Computed values

r2SCAN meta-GGA gives N1 O2 Zr6 (P3̄1m, trigonal) (in the Zr₆C₂N lattice) a mean NN distance of 2.327 Å and a mean distance between the oxygen site and the 6 closest atoms of 2.354 Å.
OFR2 predicts that As1 B2 In2 Sb3 (P3m1, trigonal) (remark: doubtful: it includes the strain energy of another functional's geometry) has a heat of formation of 0.25 eV atom⁻¹.
optB86b-vdW gives Ag2 Al8 Ni2 Ru1 W3 (Fmmm, orthorhombic) (in the RuW₃Ni₂Cu₂Al₈ lattice) a DOS within ~0.4 eV of EF of 0.433 states/eV per atom.
r2SCAN meta-GGA predicts that Ru6 Ta5 W1 (Immm, orthorhombic) has an atomic volume of 15.6 A^3/atom.
DFT-LDA predicts that Ca1 In1 Sn1 (P6₃/mmc, hexagonal) (remark: doubtful) has a DOS within ~0.2 eV of EF of 0.360 states/eV per atom.
HSE06 hybrid DFT predicts that Cd6S2SeTe3 (P3m1) (-1% uniaxial strain along [0001]) has a lattice parameter a of 4.443 Å, a c-axis lattice parameter of 21.57 Å, a mass per unit volume of 5.407 g/cc, a mean NN distance of 2.649 Å, a distance from selenium to the closest atom in its first coordination shell of 2.651 Å and a distance from Se to its farthest first-shell neighbor of 2.687 Å.
MGGAC predicts that silver gallium oxide (AgGaO₂) (P3m1, trigonal) has a me* of 0.27 m_0.
r2SCAN meta-GGA predicts that L12 TiPd₃ (Pm3̄m, cubic) has an atomic volume of 14.8 A^3/atom. Experiment gives it a volume of 13.94 Å³/atom (diffraction).
DFT-LDA gives Al6 Ni1 Ti1 (C2, monoclinic) a DOS within ~0.4 eV of EF of 0.418 states/eV per atom.
DFT (PBEsol) predicts that F3 Fe1 H6 O3 (R3m, rhombohedral) (remark: not the ground state; doubtful) has a me* of 8.06 m_0.
PBEsol+SOC predicts that Co1 Mn1 Zn2 (P4/mmm, tetragonal) has a calculated energy gap of 0.00 eV.
AM05 predicts that monoclinic bismuth manganite (C2/c, monoclinic) (moments aligned ferromagnetically) has a net magnetization of 0.80 μB/atom. Experimentally, BiMnO3 (monoclinic distorted perovskite, C2/c) has a saturation moment per atom of 0.784 μB (magnetization).
rev-vdW-DF2 predicts that carbon disulfide (CS₂) (Pa3̄, cubic) has a C44 of 3.96 GPa and a Voigt-Reuss-Hill Poisson ratio ν_VRH of 0.300.
DFT (PBEsol) gives Mn1 O4 Ti1 (P2₁/c, monoclinic) a me* of 0.60 m_0.
DFT (PBEsol) predicts that In1 Mn1 Rh2 (P4/mmm, tetragonal) has a net magnetization of 1.07 μB/atom.
PET-OMat-S (machine-learned potential) gives Cl6 Fe1 K1 Y1 (P312, trigonal) a G_VRH of 7.12 GPa, a Hill Young's modulus EH of 18.54 GPa, a C11 of 34.51 GPa, a C12 of 14.33 GPa, a C13 of 10.13 GPa and a C33 of 15.48 GPa.